* fcc iridium: DFT-r2SCAN λep 0.430, electron mean free path at 300 K 8.494 nm [measured: electron–phonon coupling constant 0.34 (by McMillan's formula, inverted McMillan formula from Tc and the Debye temperature)]